Crystal	Space group	System	observed	Theory	Result
beryllium zinc phosphide (BeZnP4)	P212121, No. 19	-	-	r2SCANh	total magnetic moment per atom 0.0 μ_B/atom
Tl2GaGe2Si2BO12(001)	C2/c, No. 15	-	-	DFT (r2SCAN)	surface formation energy 0.7 J/m²
orthorhombic GeS	-	-	-	r2SCAN+rVV10	elastic shear modulus 24 GPa; tensile modulus 56 GPa
MgNiP2O7	P1, No. 1	-	-	r2SCAN+U	mass density 3.65 g/cm³; energy relative to competing phases 20 meV atom⁻¹
thallium lanthanum molybdenum oxide (TlLaMo2O8)	I-4, No. 82	-	-	DFT (r2SCAN)	computed energy band gap 2.4 eV
(B4P5H20)(BF4)	P1, No. 1	-	-	DFT (r2SCAN)	average volume per atom 12 Å^3/atom
Nb12Sn2GeSb	Fm-3, No. 202	-	-	DFT (r2SCAN)	total magnetic moment per atom 0.0 μ_B/atom
ScCuBe4	Cmmm	-	-	DFT (PBEsol)	bulk modulus B 118 GPa
Sr3LaO4	P63/mmc	-	-	DFT (r2SCAN)	average volume per atom 17 Å^3/atom
ZnTaWN3	R3m	-	-	r2SCAN+rVV10	enthalpy of formation -0.7 eV per atom
cadmium phosphide (CdP)	Pbca, No. 61	temperature: 900, bands: hse06, carriers: electrons, doping: 19	-	AMSET without the carriers' screening of phonons (r2SCAN's bands fitted to HSE06's, with spin-orbit coupling)	Seebeck coefficient calculated with AMSET at 900 K and an electron concentration of 10¹⁹ cm⁻³ -439 μV/K; AMSET-calculated power factor (PF) at 900 K, maximised over electron concentration 28.4 μW/(cm K²); (S²σ)_max along the best-performing axis (n-type, T = 900 K, AMSET) 32.4 μW/(cm K²); n-type power factor anisotropy at 900 K (AMSET, best-axis peak over worst-axis value at the same doping) 1.3; zT_max (n-type, 900 K, assumed κ_lat) 1.43
tetragonal MoB	-	wavelength: 1240, thickness: 10	-	DFT (r2SCAN)	minimum principal-axis plasma energy ħω_p,min 4.78 eV; Ep,mid/Ep,max of the three principal plasma energies 1; reflectance at 1240 nm 75 %; plasmonic quality factor −ε1/ε2 at 1240 nm 0.33; lightness L* 84; red–green coordinate a* -1
niobium germanide (Nb2Ge)	I4/mcm, No. 140	-	-	DFT (r2SCAN)	mass density 8.40 g/cm³; energy relative to competing phases 85 meV atom⁻¹; E_coh 6.01 eV per atom; DOS at EF 0.62 per eV per atom
cristobalite-type BPO4	-	temperature: 300	-	hybrid DFT (HSE06)	lattice contribution to the thermal conductivity at 300 K, maximum over all directions (Boltzmann transport, HSE06) 52.59 W/(m·K); isotropic average of κl at 300 K in the absence of isotopic disorder (HSE06 Boltzmann transport calculation) 49.81 W/(m·K); four-phonon scattering fraction for heat-carrying phonons at 300 K (BTE, HSE06) 10.0 %; phonon MFP at 50% of cumulative κL at 300 K from the HSE06 Boltzmann transport equation 44.3 nm; BTE-calculated a-axis lattice thermal conductivity κL at T = 300 K at the HSE06 level 52.59 W/(m·K); lattice contribution to the thermal conductivity along b at 300 K (Boltzmann transport, HSE06 hybrid functional) 52.59 W/(m·K)
molybdenum rhenium boride (MoRe3B4)	P3m1, No. 156	wavelength: 633, thickness: 10	-	DFT (r2SCAN)	b* 0.0; metric chroma (C*) 2; fraction of incident solar radiation absorbed by a flat surface 44 %; daylight transmittance at a film thickness of 10 nm 18 %; bandwidth of hyperbolic dispersion 0.00 eV; polarised reflectance contrast ΔR at 633 nm 9 points
Na-Al-Sn compound NaAlSn5	P1, No. 1	temperature: 900, carriers: holes, doping: 19	-	AMSET, without screening, in r2SCAN with spin-orbit coupling	AMSET thermopower at 900 K for 10¹⁹ cm⁻³ hole doping 510 μV/K
LiZnGe2N4	I-4	-	-	r2SCAN+rVV10	average volume per atom 11 Å^3/atom
PbNd3Sn3TaO14	P21, No. 4	-	-	DFT (r2SCAN)	BTE-calculated LTC along the a axis at 300 K using r2SCAN 1.39 W/(m·K); r2SCAN lattice thermal conductivity κL in the b direction at 300 K from the phonon Boltzmann equation 1.55 W/(m·K); κL along c at 300 K (r2SCAN-BTE) 1.12 W/(m·K); phonon mean free path at which the normalized cumulative κL reaches 0.5 (BTE with r2SCAN, T = 300 K) 12.5 nm; Tr(κL)/3 of the isotopically pure material at 300 K (BTE, r2SCAN functional) 1.35 W/(m·K); Γ_4ph/Γ_total of heat-carrying phonons at 300 K (r2SCAN, BTE) 9.0 %
vanadium germanide (VGe2)	P6222, No. 180	(0001) surface plane	-	DFT (r2SCAN)	workfunction 4.3 eV
scandium sulfide (ScS)	P63/mmc, No. 194	(20-21) surface plane	-	DFT (r2SCAN)	surface formation energy 0.9 J/m²
ScO	Fm-3m	-	-	DFT (r2SCAN)	polarised reflectance contrast ΔR at 633 nm 0 points; mean imaginary relative permittivity ε″ due to interband transitions in the 800–2500 nm range 2.8; ⟨σ_abs⟩/V over the 700–1350 nm band for a small sphere in H₂O 1.1 μm² per μm³; ⟨σ_abs⟩/V over the 400–700 nm band for a small sphere in H₂O 91.9 μm² per μm³
RaSiO3	P-1, No. 2	-	-	r2SCAN, from the elastic constants	polycrystalline P-wave velocity VP 3.96 km s⁻¹; shear-wave speed in the polycrystal 1.92 km s⁻¹; Debye temperature (TD) derived from the elastic tensor 243 K
CsCuZnTiSe4	Pc, No. 7	start: r²SCAN	-	G0W0 from r2SCAN	minimum direct G0W0 band gap (r2SCAN starting point) 3.03 eV; lowest direct bandgap relative to the fundamental bandgap (one-shot GW from r2SCAN) 0.18 eV
MoTe2	C2/m	-	MoTe2 (P63/mmc): bulk modulus = 39.41 GPa (powder, synchrotron X-ray diffraction in a diamond anvil cell)	r2SCAN+D4	bulk modulus B 36 GPa
CsCl-type CaPd(110)	-	-	-	DFT (r2SCAN)	surface formation energy 0.8 J/m²
Co-Pt compound CoPt2	Cmcm, No. 63	-	-	DFT (r2SCAN)	enthalpy of formation -0.1 eV per atom
BaCr2P2	I4/mmm	-	-	DFT (r2SCAN)	mass density 4.90 g/cm³; energy relative to competing phases -96 meV atom⁻¹; E_coh 4.00 eV per atom; DOS at EF 0.52 per eV per atom
lithium titanium oxide (Li2TiO2)	R3m, No. 160	-	-	DFT (r2SCAN)	bulk modulus B 120 GPa
Pd5Au7	Imm2	-	-	DFT (r2SCAN)	enthalpy of formation -0.1 eV per atom
V3ON	R-3, No. 148	-	-	DFT (r2SCAN)	mass density 6.11 g/cm³; energy relative to competing phases 198 meV atom⁻¹; E_coh 5.69 eV per atom; DOS at EF 0.50 per eV per atom
ScHSe	P-6m2, No. 187	-	-	DFT (r2SCAN)	mass density 4.98 g/cm³; energy relative to competing phases -52 meV atom⁻¹; E_coh 4.38 eV per atom
titanium tungsten silicide (TiWSi4)	P4/mmm, No. 123	-	-	Meep, on r2SCAN	wire-grid extinction ratio (ER) at λ = 365 nm 45.1 dB; pass-axis transmittance of the wire grid at 365 nm 61 %